Simulation summary

Ce2Zn3Ge6 (Cmcm, no. 63) by r2SCAN meta-GGA -> atomic volume 20 A^3/atom; vs measured: volume 19.92 Å³/atom (293 K, diffraction)
LaPdPtSi2 (P4/nmm, no. 129) by r2SCAN meta-GGA -> atomic volume 18 A^3/atom
Rb2Np3RuO12 (R-3m, no. 166) by r2SCAN meta-GGA -> atomic volume 17 A^3/atom
Sc5Mg2Ir2In (P4/mbm, no. 127) by r2SCAN meta-GGA -> atomic volume 22 A^3/atom